DFT results

rVV10 predicts that CO2 in No. 136 has an elastic stiffness c33 of 15.14 GPa, an elastic stiffness c44 of 8.33 GPa and a ν_VRH of 0.301. When CO2 (Pa-3) is measured, the Poisson's ratio is 0.26 (80 K). LDA predicts that CaNiN in P42/mmc has an elastic stiffness c33 of 156.3 GPa, an elastic stiffness c44 of 46.22 GPa, a ν_VRH of 0.290, a polycrystalline longitudinal sound velocity of 6.891 km/s, a transverse sound velocity v_t of the polycrystalline aggregate of 3.748 km/s and a Debye temperature from elastic constants of 517.3 K. HSE06 predicts that Ga5CuRu4 in No. 123 has an elastic stiffness c33 of 316.2 GPa, an elastic stiffness c44 of 85.00 GPa, a ν_VRH of 0.291, a polycrystalline longitudinal sound velocity of 5.568 km/s, a transverse sound velocity v_t of the polycrystalline aggregate of 3.022 km/s and a Debye temperature from elastic constants of 421.9 K. r²SCAN gives BaSrTe2O8 in P-3m1 an elastic stiffness c33 of 68.72 GPa, an elastic stiffness c44 of 12.63 GPa, a ν_VRH of 0.381, a polycrystalline longitudinal sound velocity of 3.918 km/s, a transverse sound velocity v_t of the polycrystalline aggregate of 1.720 km/s and a Debye temperature from elastic constants of 211.0 K. r²SCAN+rVV10 gives Nb2Sn2S7Se in P3m1 an elastic stiffness c33 of 36.15 GPa, an elastic stiffness c44 of 11.41 GPa and a ν_VRH of 0.232. HSE06 predicts that PbBaO2 in No. 123 (in the BaCaO2 lattice) has an elastic stiffness c33 of 218.8 GPa, an elastic stiffness c44 of 34.84 GPa, a ν_VRH of 0.330, a polycrystalline longitudinal sound velocity of 4.548 km/s, a transverse sound velocity v_t of the polycrystalline aggregate of 2.292 km/s and a Debye temperature from elastic constants of 292.2 K. r²SCAN predicts that InIr4Ca2Si3 in No. 115 has an elastic stiffness c33 of 229.4 GPa, an elastic stiffness c44 of 43.40 GPa, a ν_VRH of 0.353, a polycrystalline longitudinal sound velocity of 4.767 km/s, a transverse sound velocity v_t of the polycrystalline aggregate of 2.270 km/s and a Debye temperature from elastic constants of 291.6 K. PBEsol gives InCdZn2Ca2Ba in No. 160 an elastic stiffness c33 of 31.82 GPa, an elastic stiffness c44 of 15.27 GPa, a ν_VRH of 0.283, a polycrystalline longitudinal sound velocity of 3.295 km/s, a transverse sound velocity v_t of the polycrystalline aggregate of 1.811 km/s and a Debye temperature from elastic constants of 196.3 K. PET-OMat-S (machine-learned potential) gives ZnAlSbSe in R3m (on the lattice of CdAlSbSe) an elastic stiffness c33 of 73.35 GPa, a ν_VRH of 0.190, a polycrystalline longitudinal sound velocity of 3.820 km/s, a transverse sound velocity v_t of the polycrystalline aggregate of 2.363 km/s and a Debye temperature from elastic constants of 249.9 K. HSE06 gives MgBaSbH in No. 129 an elastic stiffness c33 of 30.15 GPa, an elastic stiffness c44 of 29.31 GPa, a ν_VRH of 0.216, a polycrystalline longitudinal sound velocity of 3.664 km/s, a transverse sound velocity v_t of the polycrystalline aggregate of 2.205 km/s and a Debye temperature from elastic constants of 246.2 K. HISS gives Mg4LaGa3 in P4/mmm an elastic stiffness c33 of 106.0 GPa, an elastic stiffness c44 of 41.20 GPa, a ν_VRH of 0.207, a polycrystalline longitudinal sound velocity of 5.096 km/s, a transverse sound velocity v_t of the polycrystalline aggregate of 3.096 km/s and a Debye temperature from elastic constants of 359.8 K. r²SCAN predicts that Ga4Co2Sc in No. 166 (in the ScIr2Ga4 lattice) has an elastic stiffness c33 of 138.4 GPa, an elastic stiffness c44 of 32.57 GPa, a ν_VRH of 0.307, a polycrystalline longitudinal sound velocity of 4.393 km/s, a transverse sound velocity v_t of the polycrystalline aggregate of 2.318 km/s and a Debye temperature from elastic constants of 306.1 K. r²SCAN predicts that HfNi6Ge4 in No. 187 has an elastic stiffness c33 of 267.8 GPa, an elastic stiffness c44 of 77.45 GPa, a ν_VRH of 0.346, a polycrystalline longitudinal sound velocity of 5.247 km/s, a transverse sound velocity v_t of the polycrystalline aggregate of 2.543 km/s and a Debye temperature from elastic constants of 362.3 K. PBEsol predicts that PbHgLa in No. 186 has an elastic stiffness c33 of 68.75 GPa, an elastic stiffness c44 of 30.97 GPa, a ν_VRH of 0.325, a polycrystalline longitudinal sound velocity of 2.777 km/s, a transverse sound velocity v_t of the polycrystalline aggregate of 1.415 km/s and a Debye temperature from elastic constants of 155.7 K. HSE06 predicts that ε-Ni3N has an elastic stiffness c33 of 315.4 GPa, an elastic stiffness c44 of 88.47 GPa, a ν_VRH of 0.328, a polycrystalline longitudinal sound velocity of 6.184 km/s, a transverse sound velocity v_t of the polycrystalline aggregate of 3.128 km/s and a Debye temperature from elastic constants of 491.8 K. HSE06 predicts that Cu2CdI4 in No. 121 has an elastic stiffness c33 of 23.13 GPa, an elastic stiffness c44 of 11.58 GPa, a ν_VRH of 0.273, a polycrystalline longitudinal sound velocity of 2.353 km/s, a transverse sound velocity v_t of the polycrystalline aggregate of 1.315 km/s and a Debye temperature from elastic constants of 134.1 K.